Calculations on Cd<sub>3</sub>ZnSe<sub>2</sub>Te<sub>2</sub> (space group P3m1, trigonal) with GLLB-SC yield a theoretical band gap of 0.82 eV.
Calculations on MgBi<sub>4</sub>O<sub>8</sub> (space group P-1, triclinic) (+1% biaxial strain in the (001) plane) with GW (G0W0 from HSE06) yield a theoretical band gap of 2.47 eV.
With HSE06, we obtain for MnInSi (space group Pmmm, orthorhombic) a theoretical band gap of 0.00 eV.
Calculations on In<sub>2</sub>Al<sub>4</sub>P<sub>3</sub>As<sub>3</sub> (space group P3m1, trigonal) (-1% biaxial strain in the (0001) plane) with HSE06 yield a theoretical band gap of 1.28 eV.
With HSE06, we obtain for Cd<sub>3</sub>ZnTe<sub>4</sub> (space group P-4m2, tetragonal) a theoretical band gap of 1.64 eV.
Calculations on La2PdPt (space group Amm2) (on the lattice of La2PdCu) with r2SCAN yield a theoretical band gap of 0.00 eV.
With HISS, we obtain for Ti2Co3NiAl6 (space group I4mm) a theoretical band gap of 0.00 eV.
Calculations on BeZnSe<sub>2</sub> (space group P-4m2, tetragonal) with PBEsol yield a theoretical band gap of 2.36 eV.
With PBEsol, we obtain for Hf<sub>2</sub>S<sub>3</sub>Te (space group P3m1, trigonal) a theoretical band gap of 0.00 eV.
Calculations on Ga<sub>3</sub>Al<sub>2</sub>AsSb<sub>4</sub> (space group Imm2, orthorhombic) with M06-SX yield a theoretical band gap of 1.05 eV.
With LDA, we obtain for Y<sub>2</sub>AlGaW<sub>2</sub>O<sub>12</sub> (space group P-3, trigonal) (on the lattice of Sc2AlGaW2O12) a theoretical band gap of 2.99 eV.
With HSE06, we obtain for RhAsSe (space group P2<sub>1</sub>3, cubic) a theoretical band gap of 1.52 eV.
Calculations on Ca<sub>6</sub>HfO<sub>8</sub> (space group Fm-3m, cubic) with revPBE0+SOC yield a theoretical band gap of 6.62 eV.
With PBEsol+D3(BJ), we obtain for GaAlSeS (space group P3m1, trigonal) (-2% biaxial strain in the (0001) plane) a theoretical band gap of 0.96 eV.
With HSE06, we obtain for Ni<sub>3</sub>Cu (space group I4/mmm, tetragonal) a theoretical band gap of 0.00 eV.
With vdW-DF-cx, we obtain for Ta<sub>2</sub>WRh (space group Fm-3m, cubic) a theoretical band gap of 0.00 eV.
Calculations on Ag<sub>2</sub>CdSiS<sub>2</sub>Se<sub>2</sub> (space group Fmm2, orthorhombic) with r2SCAN yield a theoretical band gap of 0.95 eV.
Calculations on LiYS2 (space group P-3m1) with SCAN0 yield a theoretical band gap of 3.90 eV.
Calculations on LaSc<sub>2</sub>InN<sub>4</sub> (space group Pmmm, orthorhombic) with r2SCAN yield a theoretical band gap of 0.19 eV.
With HSE06, we obtain for TaNbCuAl3 (space group R3m) (-1% uniaxial strain along [1-100]) a theoretical band gap of 0.00 eV.
With HSEsol, we obtain for TaSiP (space group P4/nmm, tetragonal) (on the lattice of TaSiAs) a theoretical band gap of 0.00 eV.
Calculations on Ba<sub>2</sub>LaNbO<sub>6</sub> (space group C2/m, monoclinic) (+2% uniaxial strain along [100], other dimensions held) with HSE06 yield a theoretical band gap of 4.59 eV.
Calculations on GaMoO<sub>4</sub>F (space group P4/nmm, tetragonal) with EV93 yield a theoretical band gap of 3.34 eV.
Experiment gives TeO3 (R-3c) a band gap of 3.25 eV (VF3-type rhombohedral (phase I, beta-TeO3), powder). Calculations on β-TeO<sub>3</sub> with MN12-SX yield a theoretical band gap of 3.24 eV.